Calculated properties

tetragonal Cl2 F4 K1 Pd1 Rb2 in No. 87
functional: DFT (r2SCAN)
volume: 22.4 A^3/atom

Al4PAs3 in P-4m2, +1% biaxial strain in the (001) plane
functional: DFT (r2SCAN)
elastic strain energy: 1.694 meV/atom
mean in-plane normal stress in the tension-positive convention: 1.213 GPa

tetragonal Hf1 Ru1 Y4 in No. 123
functional: DFT (LDA)
theoretical bandgap energy: 0.00 eV

BaSr2TiSn2O9 in P3m1
functional: DD-RSH-CAM
theoretical bandgap energy: 6.00 eV

Y3GaAlN5 in R3m
functional: DFT (PBEsol)
formation energy per atom: -1.14 eV per atom

Heusler MnCo2Si in Fm-3m
functional: DFT (r2SCAN)
length of lattice vector a: 5.584 Å
theoretical density: 7.663 g cm⁻³
mean NN distance: 2.418 Å
experimental value: a = 5.659 Å (single crystal, 298 K, single-crystal X-ray diffraction)

hexagonal molybdenum(VI) oxide in No. 173
functional: rSCAN
theoretical lowest direct bandgap: 2.979 eV
experimental value: MoO3 (orthorhombic alpha-MoO3, Pnma): smallest direct gap = 3.2 eV (nanostructure, diffuse reflectance spectroscopy)

trigonal Mo2 Si1 in No. 162
functional: TM
DOS near EF (about ±0.2 eV): 0.449 states/eV per atom

Ta3Mo3Al2C4 in P-3m1
functional: r2SCAN+SOC
DOS near EF (about ±0.4 eV): 0.451 states/eV per atom

orthorhombic Bi2 O5 V1 in No. 36
functional: DFT (PBEsol)
volume: 15.1 A^3/atom

monoclinic Be3 Se1 Te3 Zn1 in No. 6
functional: hybrid DFT (HSE06)
theoretical lowest direct bandgap: 2.285 eV
harmonic mean of the directional hole effective masses: 0.297 m₀

GeSiC in Imm2
functional: r2SCAN+D3(BJ)
volume: 14.2 A^3/atom

tetragonal Au1 Sb1 Sr2 in No. 123
functional: vdW-DF3-opt1
formation energy per atom: -0.93 eV per atom

hexagonal C1 N2 O2 Y2 in No. 194
functional: DD-r2SCANH
theoretical bandgap energy: 6.18 eV

cubic Au4 Bi1 Ca4 Sb3 in No. 215
functional: DFT (PBEsol)
DOS near EF (about ±0.4 eV): 0.104 states/eV per atom
Hill-averaged shear modulus GH: 30.58 GPa
Young's modulus (Voigt–Reuss–Hill average): 79.14 GPa
highest Γ-point phonon frequency of the simulation cell: 207.1 1/cm
formation energy referenced to the F-43m phases of AuCaBi and AuCaSb: 1.861 meV/atom
Poisson's ratio (Hill): 0.294

orthorhombic Al6 Ga3 Hf2 Zr1 in No. 69
functional: DFT (r2SCAN)
volume: 17.2 A^3/atom